Ca2AlNbO6 (P21/c) was studied in HSE06+D3, where its computed E$_g$^dir equals 5.33 eV.
Within revPBE, garnet-type Co$_3$Al$_2$Si$_3$O$_{12}$ is found to have a computed E$_g$^dir of 1.16 eV.
Bi2O2Se (I4/mmm) (on the r2SCAN structure) was studied in QSGW, where its computed E$_g$^dir equals 2.33 eV.
thallium bismuth disulfide (R$\bar{3}$m) (geometry optimized at the r²SCAN+rVV10 level) was studied in mBJ, where its computed E$_g$^dir equals 0.96 eV. In experiments on TlBiS2 (R-3m), the band gap is 0.4 eV.
CsYCdSe$_3$ (Cmcm) (geometry optimized at the r²SCAN+rVV10 level) was studied in DD-RSH-CAM with spin-orbit coupling, where its computed E$_g$^dir equals 3.71 eV. As measured, it has an optical gap of 2.54 eV (for light along the 11.1 Å axis, at an unstated temperature, by optical absorption, on a single crystal).
paraelectric antimony sulphoiodide (Pnma) was studied in r²SCAN0, where its computed E$_g$^dir equals 3.32 eV. Measurements on it find a smallest direct gap of 1.88 eV (paraelectric, along c, 298 K, E parallel to c, absorption edge).
Within HSEsol, orthorhombic gadolinium manganite is found to have a computed E$_g$^dir of 2.06 eV.
Within PBE+D3, Ca$_2$ZnSi$_2$O$_7$ (P$\bar{4}$2$_1$m) is found to have a computed E$_g$^dir of 4.41 eV.
iridarsenite (iridium diarsenide) was studied in B3LYP, where its computed E$_g$^dir equals 1.69 eV.
Mn$_2$Mo$_3$O$_8$ (P6$_3$mc) (lattice parameters and atomic positions from r2SCAN+U) was studied in r²SCAN0, where its computed E$_g$^dir equals 3.66 eV.
Within hybrid DFT (HSE06), 1:2 ordered perovskite barium magnesium tantalum oxide (single point on the r2SCAN geometry) is found to have a computed E$_g$^dir of 5.07 eV.
Within G₀W₀@r²SCAN, plus r²SCAN's shift by spin-orbit coupling, demicheleite-(Br) (bismuth thiobromide) (geometry optimized at the r²SCAN+rVV10 level) is found to have a computed E$_g$^dir of 2.30 eV. In experiments on BiSBr (Pnma), the smallest direct gap is 1.97 eV (nanostructure, diffuse reflectance).
Within hybrid DFT (HSE06), FeGe(OH)6 (P1) is found to have a computed E$_g$^dir of 3.48 eV.
bismuth orthogermanate (I$\bar{4}$3d) was studied in hybrid DFT (HSE06), where its computed E$_g$^dir equals 5.03 eV. In the lab, it shows a band gap of 4.1 eV (eulytite, 298 K, approximate value).
Within QSGW with the vertex, cadmium telluromolybdate (P$\bar{4}$2$_1$m) (geometry optimized at the r²SCAN+rVV10 level) is found to have a computed E$_g$^dir of 5.51 eV. Experiment gives CdMoTeO6 (P-421m) a band gap of 3.59 eV (tetragonal).
Within GLLB-SC, rock-salt strontium monoxide (single point on the r2SCAN geometry) is found to have a computed E$_g$^dir of 6.99 eV. Experiment gives it a smallest direct gap of 5.79 eV (NaCl structure, 2 K, at X).
Within G₀W₀@PBE, Li$_2$In$_2$GeSe$_6$ (Cc) (geometry optimized at the r²SCAN+rVV10 level) is found to have a computed E$_g$^dir of 2.48 eV. When it is measured, the band gap is 2.3 eV (powder).
karrooite (magnesium dititanate) (Cmcm) was studied in PBE0, where its computed E$_g$^dir equals 5.34 eV. Experiment gives it a band gap of 3.4 eV (pseudobrookite).
Within vdW-DF2, palmierite-type tristrontium phosphate is found to have a computed E$_g$^dir of 5.47 eV.
osmium tetraoxide (C2/c) was studied in optB86b-vdW, where its computed E$_g$^dir equals 3.35 eV.
Within QSGW, Ba$_3$Bi$_2$TeO$_9$ (P$\bar{3}$c1) (single point on the r2SCAN geometry) is found to have a computed E$_g$^dir of 4.64 eV.
Within LC-ωPBE, tetragonal CsAuCl$_3$ perovskite (I4/mmm) (geometry optimized at the r²SCAN+rVV10 level) is found to have a computed E$_g$^dir of 5.17 eV.
BaAl4Se7 (Pc) was studied in DFT-PBEsol, where its computed E$_g$^dir equals 2.46 eV.
Sr$_2$Si$_5$N$_8$ (Pmn2$_1$) was studied in r²SCANh, where its computed E$_g$^dir equals 4.48 eV. In the lab, it shows an optical gap of 4.68 eV (at an unstated temperature, by diffuse reflection, on a powder).
calcite-type vanadium(III) borate (lattice parameters and atomic positions from r2SCAN+U) was studied in G₀W₀@r²SCAN+U, where its computed E$_g$^dir equals 2.46 eV.
monoclinic boron trisulfide was studied in SCAN, where its computed E$_g$^dir equals 2.66 eV.
wolframite-type magnesium wolframate (P2/c) was studied in HSEsol, where its computed E$_g$^dir equals 5.06 eV. Measurements on it find a band gap of 4.06 eV (wolframite, monoclinic).
LaPO4 (P21/c) was studied in B3LYP, where its computed E$_g$^dir equals 7.57 eV. When it is measured, the band gap is 8.7 eV.
CuAlTe2 (I-42d) (on the r2SCAN+rVV10 structure) was studied in mTASK, where its computed E$_g$^dir equals 2.52 eV. In experiments on CuAlTe2 (I-42d), the band gap is 2.06 eV.
Within r²SCAN0, EuCdGeSe$_4$ (Ama2) (geometry optimized at the r²SCAN+rVV10 level) is found to have a computed E$_g$^dir of 2.54 eV. In experiments on it, the band gap is 2.25 eV (orthorhombic).
orthorhombic LaInO3 (Pnma) (on the r2SCAN structure) was studied in PBE0, where its computed E$_g$^dir equals 5.03 eV.
strontium lithium aluminum nitride (P$\bar{1}$) (single point on the r2SCAN geometry) was studied in hybrid DFT (HSE06), where its computed E$_g$^dir equals 4.39 eV.